cubic CsPbCl3, (001) plane strained biaxially by -3%; PBEsol (remark: without LO-TO splitting); maximum zone-center phonon frequency (no LO-TO splitting) 192 cm^-1
rhombohedral Hf5C4Se in R-3m; SevenNet-0 (machine-learned potential) (remark: without LO-TO splitting); maximum zone-center phonon frequency (no LO-TO splitting) 631 cm^-1
tetragonal ScFe2AlO6 in P4/mmm; SevenNet-l3i5 (machine-learned potential) (remark: without LO-TO splitting); maximum zone-center phonon frequency (no LO-TO splitting) 709 cm^-1
tetragonal Pt2CoNi9 in P4/mmm; MACE-MPA-0 (machine-learned potential) (remark: without LO-TO splitting); maximum zone-center phonon frequency (no LO-TO splitting) 255 cm^-1
Y4HfPt5 in P4/mmm; MACE-MPA-0 (machine-learned potential) (remark: without LO-TO splitting); maximum zone-center phonon frequency (no LO-TO splitting) 164 cm^-1
rock-salt ScN in Fm-3m; SevenNet-0 (machine-learned potential) (remark: without LO-TO splitting); maximum zone-center phonon frequency (no LO-TO splitting) 217 cm^-1; vs lab value: ScN (Fm-3m): highest zone-centre phonon = 340.7 cm⁻¹ (film, spectroscopic ellipsometry)
C14H24N2NiO15P4 in C2/c, at 1 GPa; rVV10 (remark: without LO-TO splitting); maximum zone-center phonon frequency (no LO-TO splitting) 3269 cm^-1
gray As in R-3m, (0001) plane strained biaxially by -1.2%; PET-OMat-S+D3(BJ) (machine-learned potential) (remark: without LO-TO splitting); maximum zone-center phonon frequency (no LO-TO splitting) 253 cm^-1; vs lab value: unstrained As (A7, R-3m): highest zone-centre phonon = 257 cm⁻¹ (A1g mode, approximate, Raman spectroscopy)
monoclinic Pb2H2Cl4 in P2_1/c; rVV10 (remark: without LO-TO splitting); maximum zone-center phonon frequency (no LO-TO splitting) 2118 cm^-1
monoclinic C20H28Cl2O4 in P2_1/c; r2SCAN+D3(BJ) (remark: without LO-TO splitting); maximum zone-center phonon frequency (no LO-TO splitting) 3214 cm^-1
trigonal CaTlO6I in P312; MACE-MPA-0 (machine-learned potential) (remark: without LO-TO splitting); maximum zone-center phonon frequency (no LO-TO splitting) 621 cm^-1
cubic Sc4PbTe3 in Pm-3m; MACE-MPA-0 (machine-learned potential) (remark: without LO-TO splitting); maximum zone-center phonon frequency (no LO-TO splitting) 188 cm^-1